Calculated properties

Crystal & Symmetry & System & Theory & Remark & Maximum zone-center phonon frequency (no LO-TO splitting) [cm^-1] & experimental value \\
\hline
Ge2SeTe & P4/mmm & at 2 GPa & r²SCAN & without LO-TO splitting & 95 & - \\
AlIn₃O₆ & R3 & - & GGA-PBEsol & without LO-TO splitting & 621 & - \\
Co₃PtSi₄ & R3 & - & MACE-MPA-0 (machine-learned potential) & without LO-TO splitting & 377 & - \\
YSc2N3 & P-3m1 & +1.6% uniaxial strain along [1-100] & GGA-PBE & without LO-TO splitting & 595 & - \\
B20 cobalt monosilicide & P2₁3 & +2.4% biaxial strain in the (111) plane & r²SCAN & without LO-TO splitting & 439 & unstrained CoSi (B20 cubic, P213): highest zone-centre phonon = 423.4 cm⁻¹ (single crystal, 40 K, inelastic neutron scattering) \\
CoNiSi₄ & P4/mmm & at 1.5 GPa & GFN1-xTB (tight binding) & without LO-TO splitting & 363 & - \\
Cd₃PbTe₄ & Amm2 & - & GGA-PBEsol & without LO-TO splitting & 143 & - \\
Au₃In₂ & C2/m & - & GGA-PBEsol & without LO-TO splitting & 172 & - \\
As₂CaCd₂ & P-3m1 & +1.5% biaxial strain in the (0001) plane & MACE-MPA-0 (machine-learned potential) & without LO-TO splitting & 156 & - \\
HfSiO4 & Cmmm & - & GGA-PBE & without LO-TO splitting & 831 & HfSiO4 (I41/amd): highest zone-centre phonon = 1018 cm⁻¹ (Raman spectroscopy) \\
zinc-blende SiGe & F-43m & - & GGA-PBE & without LO-TO splitting & 401 & Si0.5Ge0.5 (diamond-type random alloy, Fd-3m): highest zone-centre phonon = 490 cm⁻¹ (film, 300 K, Raman scattering) \\
SiSn & Pmma & +1.5% biaxial strain in the (001) plane, other dimensions held & GGA-PBE & without LO-TO splitting & 370 & - \\
ZrMoCN & P-3m1 & - & PET-MAD-S 1.6 (machine-learned potential) & without LO-TO splitting & 630 & - \\
delafossite AlAuO₂ & R-3m & - & SevenNet-l3i5 (machine-learned potential) & without LO-TO splitting & 594 & - \\
NbP (niobium phosphide) & I4₁md & -4.5% biaxial strain in the (100) plane & PET-MAD-S 1.6+D3(BJ) (machine-learned potential) & without LO-TO splitting & 417 & unstrained NbP (I41md): highest zone-centre phonon = 391 cm⁻¹ (single crystal, Raman at room temperature) \\
rutile germanium dioxide & P4₂/mnm & at 5 GPa & revPBE+D3(BJ) & without LO-TO splitting & 820 & GeO2 (rutile-type, P42/mnm) at ambient pressure: highest zone-centre phonon = 873 cm⁻¹ (300 K, micro-Raman spectroscopy) \\
Br₁₂PtRb₄Zr & P-3m1 & - & SevenNet-0 (machine-learned potential) & without LO-TO splitting & 200 & - \\
rock-salt yttrium antimonide & - & - & PET-OMat-S (machine-learned potential) & without LO-TO splitting & 152 & - \\
rock-salt sodium bromide & Fm-3m & at 8 GPa & GGA-PBEsol & without LO-TO splitting & 221 & NaBr (Fm-3m): highest zone-centre phonon = 135 cm⁻¹ (film, far-infrared transmission) \\
MnFe2PtPd8 & Pmm2 & - & PET-OMat-S (machine-learned potential) & without LO-TO splitting & 208 & - \\
Ba₂O₆TiZr & Fm-3m & +1.5% uniaxial strain along [110], other dimensions held & GGA-PBEsol & without LO-TO splitting & 761 & - \\
AlAsInP & P3m1 & +1.5% uniaxial strain along [11-20] & GFN1-xTB (tight binding) & without LO-TO splitting & 397 & - \\
InAlTe3 & R-3 & - & PET-OMAD-S (machine-learned potential) & without LO-TO splitting & 260 & - \\
CrSi₂ (chromium disilicide) & P6₄22 & at 1.5 GPa & GGA-PBE & without LO-TO splitting & 472 & CrSi2 (P6422) at ambient pressure: highest zone-centre phonon = 456 cm⁻¹ (single crystal, 295 K, circularly polarised Raman) \\
PdNiSn2 & P21/m & - & PET-OMat-S (machine-learned potential) & without LO-TO splitting & 200 & - \\
In₃P₂Sb & P3m1 & - & DFT-LDA & without LO-TO splitting & 320 & In3P2Sb (alloy, F-43m): highest zone-centre phonon = 295 cm⁻¹ (film, room-temperature Raman scattering) \\
Mg₃S₇SeZn₅ & P3m1 & - & PET-OMat-S (machine-learned potential) & without LO-TO splitting & 383 & - \\
CrO₁₂TaV₄ & Cmmm & - & PET-OMat-S (machine-learned potential) & without LO-TO splitting & 829 & - \\
Al₅CuMoW & P4/mmm & - & EAM (force field) & without LO-TO splitting & 288 & - \\
hcp lutetium & - & -2.25% uniaxial strain along [0001], other dimensions held & GGA-PBE & without LO-TO splitting & 132 & - \\
Co₄NbW & F-43m & - & MACE-MPA-0 (machine-learned potential) & without LO-TO splitting & 325 & - \\
GeC (germanium carbide) & P3m1 & -4.5% biaxial strain in the (0001) plane, other dimensions held & r²SCAN & without LO-TO splitting & 847 & - \\